DFT results

Calculations on szomolnokite (FeSO4·H2O) with DFT (r2SCAN) yield a formation energy of -1.35 eV/atom. When it is measured, the formation enthalpy is -1243.7 kJ/mol for FeSO4(H2O) (298 K). With SCAN, we obtain for Ag2PdO2 in Immm a volume of 13.6 Å³/atom. Measurements on it find a volume of 13.56 Å³/atom (diffraction). With revPBE+D3, we obtain for La4FeSb2Se10 in Pbcm (remark: D3 may have made this false; in its own antiferromagnetic order) a magnetic moment of 0.00 μB/atom. With revTPSS, we obtain for NaAsSe2 in Pbca a lattice constant a of 5.838 Å, a lattice constant b of 24.448 Å and a lattice constant c of 11.991 Å. Experiment gives it a = 5.83, b = 24.27, c = 11.82 Å (diffraction, on the paper's own axes). With rev-vdW-DF2, we obtain for Tl-2212 (Tl2212) a spin moment of Cu of 0.00 μB. With DFT (LDA), we obtain for ThCr2Si2-type LaPd2As2 a longitudinal speed of sound of 4.56 km/s, a transverse speed of sound of 2.24 km/s and a Debye temperature of 281 K. When it is measured, the Debye temperature is 261 K (calorimetric, low-temperature specific heat). With BEEF-vdW, we obtain for LaCOB in Cm a formation energy of -3.04 eV/atom. Calculations on potassium tetraborate in P-1 with hybrid DFT (HSE06) yield a computed least direct gap of 6.59 eV. Calculations on KAg2PS4 in I-42m with DFT (r2SCAN) yield a lattice constant a of 6.632 Å and a lattice constant c of 8.247 Å. In experiments on it, a = 6.647, c = 8.169 Å (diffraction). With DFT-PBEsol, we obtain for eitelite Na2Mg(CO3)2 a formation energy of -1.94 eV/atom. With r2SCAN+D4, we obtain for Ti2CS MAX phase a lattice constant a of 3.194 Å and a lattice constant c of 11.194 Å. Experimentally, it has a = 3.21, c = 11.22 Å (MAX phase). With revPBE, we obtain for disilicon dinitride oxide in Cmc2_1 a lattice constant a of 9.001 Å, a lattice constant b of 5.573 Å and a lattice constant c of 4.919 Å. Experimentally, Si2ON2 (Cmc21) has a = 8.872, b = 5.492, c = 4.849 Å (diffraction, on the paper's own axes). Calculations on Ba3GeS5 in Pnma (geometry from r2SCAN plus rVV10 nonlocal correlation) with PBEsol-1/2 yield a computed band gap of 2.49 eV. As measured, Ba3GeS5 (Pnma) has a band gap of 3.0 eV (orthorhombic, single crystal). Calculations on Nb2CAs MAX phase with r2SCAN, harmonic (remark: the same as without the splitting, since it is a metal in r²SCAN) yield a highest phonon at Γ with LO-TO splitting of 597 cm⁻¹. Calculations on rock-salt magnesium sulphide in Fm-3m with BEEF-vdW yield a bulk modulus of 74 GPa. Measurements on MgS (Fm-3m) find a bulk modulus of 78.9 GPa (powder, high-pressure equation of state). Calculations on spinel cobalt chromite in Fd-3m with HSEsol yield a static dielectric constant of 9.8. Calculations on Magnéli phase tetratitanium heptoxide with HSE06+D3 yield a formation energy of -3.15 eV/atom. Measurements on it find a formation enthalpy of -3389.6 kJ/mol, or -3.1937 eV/atom (298 K). With PBE0, we obtain for GdC2 in I4/mmm a lattice constant a of 3.727 Å and a lattice constant c of 6.249 Å. Experiment gives it a = 3.72, c = 6.27 Å (CaC2 type). With DFT (LDA), we obtain for half-Heusler HfNiSn in F-43m a volume of 17.9 Å³/atom. In experiments on it, the volume is 18.77 Å³/atom (diffraction). With PBE0, we obtain for MgCu2 in Fd-3m a lattice constant a of 7.068 Å. Experimentally, it has a = 7.08 Å (C15). Calculations on perovskite BaZrS3 in Pnma with BEEF-vdW yield a computed least direct gap of 1.17 eV. In experiments on BaZrS3 (Pnma), the band gap is 1.7 eV (distorted perovskite, powder, photoluminescence and diffuse reflectance). Calculations on palladium(II) selenide in P4_2/mbc with HSE06+D3 yield a computed band gap of 0.98 eV. Measurements on PdSe (B34, P42/m) find a band gap of 0.2 eV (polycrystal, thermal gap, n-type). With optB86b-vdW, we obtain for La3Te4 in I-43d a formation energy of -1.64 eV/atom. With BEEF-vdW, we obtain for rock-salt uranium mononitride a magnetic moment of 0.88 μB/atom. Calculations on LuN in Fm-3m with DFT-PBEsol yield a lattice constant a of 4.711 Å. In experiments on it, a = 4.74 Å (B1). Calculations on rubidium cobalt fluoride in Pm-3m with revPBE (remark: without LO-TO splitting) yield a highest zone-center phonon of 289 cm-1. Experiment gives RbCoF3 (Pm-3m) a highest zone-centre phonon of 372.6 cm⁻¹ (infrared reflectivity fit). With SCAN, we obtain for lanthanum zirconate pyrochlore a bulk modulus of 170 GPa. In the lab, it shows a bulk modulus of 168 GPa (powder, synchrotron XRD in a diamond anvil cell). With vdW-DF-cx, we obtain for alamosite (lead metasilicate) a lattice constant a of 11.185 Å, a lattice constant b of 7.030 Å, a lattice constant c of 12.960 Å and a cell angle β of 119.45 degrees. Measurements on it find a = 11.195, b = 7.037 Å (single crystal, single-crystal X-ray diffraction, on the paper's own axes). Calculations on rhombohedral arsenic with MS2 yield a bulk modulus of 50 GPa. In experiments on it, the bulk modulus is 63.1 GPa (298 K). Calculations on rock-salt CaTe in Fm-3m with hybrid DFT (HSE06) yield a formation energy of -1.84 eV/atom. Experiment gives it a formation enthalpy of -63 kcal/mol. With B3LYP, we obtain for cadmium telluromolybdate in P-42_1m (geometry from r2SCAN plus rVV10 nonlocal correlation) a computed least direct gap of 4.79 eV. As measured, CdMoTeO6 (P-421m) has a band gap of 3.59 eV (tetragonal). With hybrid DFT (HSE06), we obtain for diindium tritelluride in Imm2 a formation energy of -0.44 eV/atom. In experiments on In2Te3 (ZnS type, F-43m), the formation enthalpy is -199 kJ/mol (298 K).